Calculated properties

GGA-PBEsol gives CuAuGe₂ (P3̄m1) (remark: doubtful: it includes the strain energy of another functional's geometry) a formation energy of 0.02 eV per atom.

GGA-PBEsol predicts that zinc blende mercuric telluride has a formation energy of -0.15 eV per atom. Measurements on it find a formation enthalpy of -33.9 kJ/mol (298 K).

PET-OMat-S+D3(BJ) (machine-learned potential) predicts that a sheet of Bi4Se5Te (C2/m) (1 layer) has a formation energy of -0.28 eV per atom.

GGA-PBE gives AlCr₂VO₆ (R3) (remark: not the ground state) a formation energy of -2.24 eV per atom.

LDA gives SnTi₂HfY₄O₁₄ (C2/m) (remark: doubtful: it includes the strain energy of another functional's geometry) a formation energy of -3.63 eV per atom.

GGA-PBEsol predicts that Hf₂NiFeO₆ (R3) (remark: doubtful) has a formation energy of -2.39 eV per atom.

r²SCAN predicts that a sheet of ZrTiTe2P (remark: doubtful: it includes the strain energy of another functional's geometry) has a formation energy of -1.12 eV per atom.

PBE+D3(BJ) predicts that MoTe2 (P21/m) has a formation energy of -0.24 eV per atom. As measured, it has a formation enthalpy of -84 kJ/mol (powder, 298.15 K, quoted from O'Hare and Hope).

PBE+D3(BJ) predicts that a 2D form of ReMoS₂Se₂ (P2₁/m) (1L nanosheet) has a formation energy of -0.45 eV per atom.

LDA predicts that TlScRbCsCl₆ (F4̄3m) has a formation energy of -2.09 eV per atom.

PBE+D3(BJ) predicts that rhombohedral Bi2Te3 (R-3m) has a formation energy of -0.23 eV per atom. Experimentally, it has a formation enthalpy of -78.24 kJ/mol (298 K).

LAK predicts that ordered Co₂Hf₀.₅Zr₀.₅Si₂ (Cmmm) (remark: doubtful: it includes the strain energy of another functional's geometry) has a formation energy of -0.56 eV per atom.

r²SCAN predicts that Sn₂CuAuPd (P3m1) has a formation energy of -0.16 eV per atom.

GGA-PBE predicts that otavite (cadmium carbonate) (R3̄c) has a formation energy of -1.38 eV per atom. Measurements on it find a formation enthalpy of -750.6 kJ/mol.

optB86b-vdW gives a 2D form of ordered WSe₁.₅Te₀.₅ (P2₁/m) (1L nanosheet) (remark: doubtful: it includes the strain energy of another functional's geometry) a formation energy of -0.33 eV per atom.

PET-MAD-S 1.6 (machine-learned potential) predicts that Sn₃In (Fm3̄m) has a formation energy of 0.18 eV per atom.

PET-OMat-S (machine-learned potential) gives TiHfC (Cmmm) a formation energy of -0.66 eV per atom.

PET-OMat-S (machine-learned potential) predicts that MoZrTe₈ (P422) has a formation energy of -0.35 eV per atom.

GGA-PBE gives CsRbPbSnCl6 (P2/m) (remark: doubtful: it includes the strain energy of another functional's geometry) a formation energy of -1.51 eV per atom.

r²SCAN gives Ti2N2O (Cc) a formation energy of -2.13 eV per atom.

PET-OMAD-S (machine-learned potential) predicts that a 2D form of Sn₂WNbS₈ (Cm) (1L nanosheet) (remark: doubtful: it includes the strain energy of another functional's geometry) has a formation energy of -0.43 eV per atom.

r²SCAN gives SnSi₅Ge₅C (Pm) a formation energy of 0.21 eV per atom.

GGA-PBE gives SnZnCdNi (P3m1) (remark: doubtful: it includes the strain energy of another functional's geometry) a formation energy of 0.03 eV per atom.

PET-MAD-S 1.6 (machine-learned potential) gives GeSi2N4 (Pm) a formation energy of -0.92 eV per atom.

GGA-PBE gives SnCdNa₂S₄ (I4̄2m) (remark: doubtful: it includes the strain energy of another functional's geometry) a formation energy of -0.77 eV per atom.

GGA-PBEsol predicts that wurtzite zinc(II) oxide has a formation energy of -1.46 eV per atom. In experiments on it, the formation enthalpy is -348.28 kJ/mol (zincite, 298 K).

GGA-PBE predicts that Ti₃CN₂ (P3̄m1) (remark: doubtful: it includes the strain energy of another functional's geometry) has a formation energy of -1.52 eV per atom.

PET-MAD-S 1.6+D3(BJ) (machine-learned potential) predicts that WCu₂S₂Se₂ (Fmm2) has a formation energy of -0.47 eV per atom.

WC predicts that VHf₃O₈ (Cm) (remark: doubtful: it includes the strain energy of another functional's geometry) has a formation energy of -3.16 eV per atom.

GGA-PBEsol gives stannic oxide (SnO₂) (P3₂21) (remark: doubtful) a formation energy of -1.38 eV per atom. Experiment gives SnO2 (tetragonal, P42/mnm) a formation enthalpy of -580.7 kJ/mol (298 K).

r²SCAN gives ordered In₀.₅Al₀.₂₅Ga₀.₂₅P₀.₅As₀.₅ (Fmm2) a formation energy of -0.46 eV per atom.

SCAN gives KRbS₃ (Cmc2₁) (remark: doubtful: it includes the strain energy of another functional's geometry) a formation energy of -0.99 eV per atom.